Calculated properties

FeRu4Al5 in P4/mmm by r2SCAN → formation energy per atom -0.63 eV per atom
CaIn5Al in P4/mmm, #123 by r2SCAN → formation energy per atom -0.20 eV per atom
Cs3VO2S2 in Imm2 by r2SCAN+rVV10 → formation energy per atom -1.89 eV per atom
Sc2Fe2Al in Immm, #71 by r2SCAN → formation energy per atom -0.16 eV per atom
HfCuSiP in P4/nmm, #129 by r2SCAN → formation energy per atom -0.71 eV per atom
L21 Ni2FeGa by r2SCAN → formation energy per atom -0.23 eV per atom
FrCu2Cl6 in C2/m by r2SCAN+rVV10 → formation energy per atom -1.09 eV per atom
Cr3Se4 in P-3m1, #164 by r2SCAN+rVV10 → formation energy per atom -0.76 eV per atom
Sc2Au3Zn in P-3m1, #164 by r2SCAN → formation energy per atom -0.71 eV per atom
PuHgInSb in Pmmm, #47 by r2SCAN+rVV10 → formation energy per atom -0.51 eV per atom
FePt in I4_1/amd, #141 by r2SCAN → formation energy per atom -0.28 eV per atom [expt.: FePt (P4/mmm): formation enthalpy -0.2384 eV/atom (high-temperature direct synthesis calorimetry)]
Co3GeN in Cmcm by r2SCAN → formation energy per atom 0.06 eV per atom
SrTeBr6 in C2/m, #12 by r2SCAN+rVV10 → formation energy per atom -1.08 eV per atom
CsKMoO4 in P21/m by r2SCAN → formation energy per atom -2.26 eV per atom
InTe in P4/m by r2SCAN+rVV10 → formation energy per atom -0.31 eV per atom [expt.: InTe (I4/mcm): formation enthalpy -17.2 kcal/mol (298 K)]
CuSc2(P2O7)2 in P2_1/c, #14 by r2SCAN+U → formation energy per atom -2.77 eV per atom
In2Te3 in P-3m1, #164 by r2SCAN+rVV10 → formation energy per atom -0.36 eV per atom [expt.: In2Te3 (β, F-43m): formation enthalpy -199 kJ/mol, or -0.412 eV/atom]
MnAu3 in I4/mmm, #139 by r2SCAN → formation energy per atom -0.22 eV per atom
Co6AgP4 in P-6m2, #187 by r2SCAN → formation energy per atom -0.38 eV per atom
Ba4AuZn in P4/mmm, #123 by r2SCAN+rVV10 → formation energy per atom -0.33 eV per atom
Sc4Rh3Ga in P4/mmm, #123 by r2SCAN → formation energy per atom -0.97 eV per atom
Y9Al3N2 in P-3m1 by r2SCAN → formation energy per atom -0.78 eV per atom
Ca5Mg19Si12 in P-62m, #189 by r2SCAN → formation energy per atom -0.29 eV per atom
Ac2Fe2Ge2C in C2/m, #12 by r2SCAN → formation energy per atom -0.45 eV per atom
NaZn13-type LaCo13 by r2SCAN → formation energy per atom -0.01 eV per atom
K2FePt2O6 in C2/m, #12 by r2SCAN+U → formation energy per atom -1.26 eV per atom
Zn(BF4)2 in C2/c, #15 by r2SCAN+rVV10 → formation energy per atom -2.91 eV per atom
Ca2CuZn2As3 in P6_3/mmc, #194 by r2SCAN → formation energy per atom -0.86 eV per atom
Sr4AuBi2Sb2 in C2/m, #12 by r2SCAN+rVV10 → formation energy per atom -0.94 eV per atom
TaCoRuIn in F-43m by r2SCAN → formation energy per atom -0.23 eV per atom
CsKTlSb in Amm2, #38 by r2SCAN+rVV10 → formation energy per atom -0.43 eV per atom
PbGe(PO4)2 in C2/c, #15 by r2SCAN → formation energy per atom -2.14 eV per atom